Calculated properties

1. In3GaAs4 [Pmm2]: PBEsol volume 26.8 Å³/atom
2. monoclinic H2InFeO4 [Pm]: PBEsol volume 9.8 Å³/atom
3. trigonal CSi5 [P3m1]: GFN1-xTB (tight binding) volume 18.3 Å³/atom
4. diamond cubic Si [Fd-3m]: LDA volume 19.6 Å³/atom; vs experiment: volume 20.02 Å³/atom (diffraction)
5. tetragonal BaCaSn2O6 [P4/mmm]: PBEsol volume 13.5 Å³/atom
6. M'-type yttrium tantalate, under uniaxial strain of -2% in the [010] direction: PET-OMat-S (machine-learned potential) volume 12.5 Å³/atom; vs experiment: unstrained YTaO4 (P2/c): volume 12.25 Å³/atom (diffraction)
7. layered perovskite Sr2RuO4 [I4/mmm]: PBE volume 13.9 Å³/atom; vs experiment: volume 13.55 Å³/atom (100 K, diffraction)
8. CuPt-ordered InGaAs2 [R3m]: PBE volume 26.7 Å³/atom
9. orthorhombic In7P5As2 [Imm2], ordered, space group Imm2, 43% unlike pairs: PET-OMat-S (machine-learned potential) volume 27.3 Å³/atom
10. tetragonal hafnium diselenide [P4_2/nmc], under 1 GPa: PBE volume 23.6 Å³/atom
11. tetragonal ScSi2NbO8 [I-4m2], -2.4% (110) biaxial strain: PBEsol volume 10.1 Å³/atom
12. monoclinic NiAl7 [C2/m], -2.25% (001) biaxial strain: r2SCAN volume 14.5 Å³/atom
13. SnGe [I-4m2]: PBEsol volume 22.6 Å³/atom
14. dhcp aluminum, +2% (0001) biaxial strain: CHGNet 0.3.0 (machine-learned potential) volume 16.7 Å³/atom; vs experiment: unstrained Al (Fm-3m): volume 16.41 Å³/atom (diffraction)
15. In2Ga2PSb3 [R3m]: PET-OMAD-S (machine-learned potential) volume 29.2 Å³/atom
16. trigonal rubidium hexafluorotitanate [P-3m1]: PET-OMat-S (machine-learned potential) volume 17.2 Å³/atom